Computed values

At the PBEsol level, HfTa2O6 (P-3m1) (on the lattice of HfZr2O6) shows a theoretical band gap of 0.00 eV.
At the HSE06 level, tetragonal HgPdRbCsI₆ (P4/nmm) (remark: doubtful: it includes the strain energy of another functional's geometry) shows a total-energy difference E − E(ordered I-4m2) of 0.769 meV atom⁻¹.
At the SevenNet-0 (machine-learned potential) level, cubic CuSe (copper(II) selenide) (F-43m) shows a cell volume per atom of 20.8 Å3/atom. In the lab, CuSe (P63/mmc) shows a volume of 19.31 Å³/atom (diffraction).
According to PBE+U, Mn2NiV6O18 (P-1) has a maximum local spin moment of 4.540 μ_B.
According to PBE+D3(BJ), rhombohedral Zn₂PBr (R3m) has a heat of formation of -0.41 eV atom⁻¹.
At the PBE level, hexagonal Pb₃Zn (P6₃/mmc) shows a cell volume per atom of 28.6 Å3/atom.
According to SevenNet-0 (machine-learned potential), rhombohedral FeRuO₃ (R3m) has a highest phonon frequency at q = 0 for the cell used in the calculation of 638.2 1/cm.
According to SCAN, tetragonal ScP₂S₄I (P4/mmm) (at p = 1.5 GPa) has a density of states N(E) averaged over approximately EF ± 0.2 eV of 0.261 states/eV per atom.
According to PBEsol, monoclinic ordered Mg₀.₅Zn₀.₅O (Cm) has a shortest O nearest-neighbour distance of 1.963 angstrom and a first-shell O bond distance (max.) of 1.995 angstrom.
According to PBE, Co6MoSi6 (P6/mmm) has a lattice parameter a of 4.830 angstrom, a unit-cell parameter c of 7.483 angstrom, a density of 6.790 g/cm^3 and a mean nearest-neighbour (NN) spacing of 2.363 angstrom.
At the PET-MAD-S 1.6 (machine-learned potential) level, hexagonal LaB₂ (P6/mmm) shows a lowest zone-center optical phonon frequency (negative if imaginary) of 242.6 1/cm.
According to PBEsol, sphalerite (zinc sulfide) ((001) in-plane biaxial strain of -1%) has a static dielectric constant κ of 8.9. In experiments on unstrained ZnS (F-43m), the static permittivity is 8.9 (300 K, oscillator fit to infrared reflectivity).